Calculated properties

crystal  space group  system  experiment  functional  V/N [A^3/atom]
stishovite (silica)  P4₂/mnm  -  volume 7.75 Å³/atom (diffraction)  r2SCAN  7.8
HfWSi  P3m1  -  -  PBE  18.0
SrAg₂Si₂  I4/mmm  -  volume 20.11 Å³/atom (diffraction)  r2SCAN  20.2
B2 RuGa  Pm-3m  -  volume 13.64 Å³/atom (diffraction)  r2SCAN  13.5
wurtzite InN  P63mc  +1.5% biaxial strain in the (0001) plane  unstrained InN (P63mc): volume 15.39 Å³/atom (diffraction)  PBE  16.3
CaZn₂Sb₂  P-3m1  -1.5% biaxial strain in the (0001) plane  unstrained CaZn2Sb2 (P-3m1): volume 25.50 Å³/atom (diffraction)  SevenNet-l3i5 (machine-learned potential)  25.8
copper(I) iodide  Cmcm  -  CuI (F-43m): volume 27.74 Å³/atom (diffraction)  PBE  26.6
SiGe  P-3m1  +1% biaxial strain in the (0001) plane  -  SCAN  21.7
TaZr₂TiN₄  P4/mmm  -  -  PBE  11.2
YAuSn  P63mc  -  volume 22.87 Å³/atom (diffraction)  PBEsol  22.8
In2NP  P3m1  -  -  PBEsol  20.1
bcc tantalum  -  -0.5% biaxial strain in the (001) plane  unstrained Ta (Im-3m): volume 18.01 Å³/atom (diffraction)  r2SCAN  18.0
TiSi₃C₄  P-4m2  -2% biaxial strain in the (001) plane  -  PBE  10.9
fcc cadmium  -  -  Cd (P63/mmc): volume 21.59 Å³/atom (diffraction)  PBEsol  21.1
diyttrium carbide  R-3m  -  volume 22.71 Å³/atom (diffraction)  PBE  23.0
SiSn  P-6m2  -1.6% biaxial strain in the (0001) plane  -  PET-OMat-S+D3(BJ) (machine-learned potential)  26.3
RbScS2  R-3m  -  volume 23.98 Å³/atom (293 K, diffraction)  optB88-vdW  24.3
rutile-type zinc fluoride  -  -  volume 11.55 Å³/atom (diffraction)  PET-OMat-S (machine-learned potential)  12.2
AgRh3  Pm-3m  -  -  PET-OMAD-S (machine-learned potential)  14.2
Li  Im-3m  -  volume 21.63 Å³/atom (293 K, diffraction)  PBEsol  20.1
B2 cobalt aluminide  -  -  -  PBE  11.7
perovskite cesium cadmium fluoride  -  +2% biaxial strain in the (001) plane  -  PET-OMat-S (machine-learned potential)  19.5
zinc-blende ZnS  F-43m  -1.5% biaxial strain in the (001) plane  unstrained ZnS (F-43m): volume 19.09 Å³/atom (diffraction)  PET-OMat-S (machine-learned potential)  19.9
InGaN₂  R-3m  -1% biaxial strain in the (0001) plane  -  PET-OMat-S (machine-learned potential)  11.2